Simulation summary

r2SCAN+U+rVV10 gives Fe2AgKBr8 [P-3] a Weiss constant θ of -75 K.
r2SCAN predicts that TaMn2Na3Se6 [C2/m] has an electron effective mass along a of 0.60 m_e, an effective mass of electrons along the crystallographic b axis of 0.66 m_e and a m_e* (⊥ ab) of 6.0 m_e.
HSE06 gives TaCa2Li3Se6 [C2/m] a computed direct band gap of 1.88 eV, a computed E_gap with SO coupling of 1.42 eV and a computed direct gap E_g,dir with spin-orbit coupling included of 1.66 eV.
r2SCAN+rVV10 predicts that C10H10Cl2N6O [P-1] has an electron effective mass m* along a direction tilted 24° from the reciprocal axis b* of 5.4 m_e, an electron m* at 15° relative to [10−1] of 10 m_e and an electron m* at 8° relative to [1−11] of 24 m_e.
r2SCAN+rVV10 predicts that K3BiAs6Se12 [P-3] has a m*_DOS (electrons) of 0.56 m_e, an effective DOS N_c (T = 300 K) of 1.1e+19 cm^-3, an energy offset of the second conduction band from the first of 0.07 eV, a hole eff. mass of 1.3 m_e, a m_dh* of 1.9 m_e and an effective density of states in the valence band at 300 K of 6.4e+19 cm^-3.
r2SCAN predicts that Y2CTe [R3m] has a L* of 63, a CIELAB red-green coordinate a* of 9, a colour coordinate b* of -1 and a colour coordinate C* (CIELAB) of 9.
r2SCAN+U predicts that MgMo2O2(PO4)2 [P1] has a main component V_zz of the EFG tensor at Mg of -2.40 ×10²¹ V/m², a η_Q(Mg) of 0.99, a magnitude of e²qQ/h at the Mg site of 11.5 MHz and a highest Mg NQR frequency of 3.06 MHz.
r2SCAN predicts that InAu2Y5 [I4/mcm] has a volume per atom of 26.9 Å³ per atom.
In the lab, ZrAs (P63/mmc) shows a volume of 20.16 Å³/atom (diffraction). r2SCAN gives ZrAs [R3m] a volume per atom of 20.5 Å³ per atom.
r2SCAN gives Ga3Zn2Ba3 [C2/m] a L* of 77, a CIELAB red-green coordinate a* of 1, a colour coordinate b* of 13 and a colour coordinate C* (CIELAB) of 13.
r2SCAN gives NbCuZn [P21/m] a main component V_zz of the EFG tensor at Nb of 3.62 ×10²¹ V/m², a η_Q(Nb) of 0.28, a magnitude of e²qQ/h at the Nb site of 28.0 MHz, a highest Nb NQR frequency of 4.64 MHz, a main component V_zz of the EFG tensor at Cu of 0.49 ×10²¹ V/m² and a η_Q(Cu) of 0.12.
r2SCAN gives Ta2Sr3Li6O11 [Pmma] a B/G of 1.75, a longitudinal sound velocity v_L of 5.74 km s⁻¹, a v_t of 3.27 km s⁻¹, an average sound speed v_avg of 3.64 km s⁻¹, a θ_Debye of 478 K and an amorphous limit of the lattice thermal conductivity of 1.3 W/(m·K).
r2SCAN+rVV10 predicts that C27H18Br2 [C2] has a m_h* along b of 7.4 m_e and a m_h* (7° from c) of 23 m_e.
HSE06 gives NbHfTe4 [C2/m] a computed band gap E_g of 0.00 eV.
r2SCAN predicts that PuK2F6 [Immm] has a convex hull distance ΔE_hull of 0.0 meV/atom, a cohesive energy of 4.74 eV atom⁻¹, a ρ of 4.79 g/cm^3 and a ΔE_f with SOC of -3.607 eV atom⁻¹.
r2SCAN+rVV10 gives C12H12ClCuN5O6 [P-1] a ⟨q_Bader⟩(Cu) of 1.18 e, a ⟨q_Bader⟩(C) of 0.35 e, a ⟨q_Bader⟩(O) of -1.12 e, a ⟨q_Bader⟩(N) of -1.07 e, a ⟨q_Bader⟩(H) of 0.28 e and a ⟨q_Bader⟩(Cl) of 3.31 e.